| Compound | Symmetry | Case | measured | Method | Remark | Calculated band gap [eV] |
|---|---|---|---|---|---|---|
| hexagonal Ca3RhGa3Ge2(10-10) surface | P-62m | 11.9 Å film | - | DFT-HSE06 | - | 0.00 |
| orthorhombic Sr2ZnPAs | Cmc2_1 | - | - | GAM | - | 0.71 |
| tetragonal CuGaSe2 | I-42m | - | CuGaSe2 (chalcopyrite): band gap = 1.7 eV (direct, approximate) | DFT-HSE06 | - | 2.39 |
| tetragonal ScAlGe | P4/nmm | - | - | HISS | - | 0.00 |
| rhombohedral Nb2CSb(11-20) surface | R-3m | 11.4 Å film | - | DFT-HSE06 | - | 0.00 |
| cubic Sr2PdAg(110) surface | Fm-3m | 13.2 Å film | - | HISS | - | 0.00 |
| orthorhombic GdSi(010) surface | Pnma | 3.8 Å film | - | DFT-HSE06 | doubtful: the gap is so narrow that the bands may be crossed or inverted | 0.10 |
| IrBr3 | C2/m | - | - | rev-vdW-DF2 | - | 1.34 |
| monoclinic Hf2Zr3Se10 | C2/m | two-dimensional (2D) nanosheet, 2 layers | - | TASK | - | 1.22 |
| Pb3CdS4 | Imm2 | (100) surface, 8.1 Å film | - | DFT-PBEsol | - | 1.41 |
| rhombohedral PtSe2 | R-3m | two-dimensional (2D) nanosheet, 2 layers | PtSe2 (layered 1T, P-3m1): band gap = 0.6 eV (few layers, 2 layers, scanning tunneling spectroscopy) | HSEsol | - | 1.39 |
| trigonal InSiTe3 | P-31m | two-dimensional (2D) nanosheet, 2 layers | - | HSE06+D3 | - | 1.29 |
| monoclinic Mg4CuIn(010) surface | C2/c | 12.4 Å film | - | DFT-r2SCAN | - | 0.00 |
| orthorhombic Ce4B3C5 | Pmm2 | - | - | DFT-HSE06 | - | 0.00 |
| monoclinic Ti4CoNiAl5 | Pm | - | - | DFT-HSE06 | - | 0.00 |
| rhombohedral TaWMo4Al2(11-20) surface | R-3m | 6.6 Å film | - | DFT-r2SCAN | - | 0.00 |
| trigonal Mn2GeI6 | P-31m | two-dimensional (2D) nanosheet, 2 layers | - | DFT-HSE06 | not the ground state | 3.43 |
| monoclinic Ba2FeCu3Ga10 | Cm | - | - | DFT-HSE06 | - | 0.00 |
| orthorhombic PtPd8Sn2(001) surface | Immm | 17.8 Å film | - | DFT (LDA) | - | 0.00 |
| BaZnInGa2 | Imm2 | (100) surface, 11.3 Å film | - | DFT-HSE06 | - | 0.00 |
| cubic Ca2PtPd(110) surface | Fm-3m | 9.7 Å film | - | HSEsol | - | 0.00 |
| tetragonal ScCoBN(100) surface | P4/nmm | 4.9 Å film | - | DFT-HSE06 | - | 0.00 |
| MnRuNiAl | F-43m | (110) surface, 6.2 Å film | - | DFT-HSE06 | - | 0.00 |
| ScNiC2 | - | (100) film, about 8 Å thick, with Cu for the outermost Ni | - | HISS | - | 0.00 |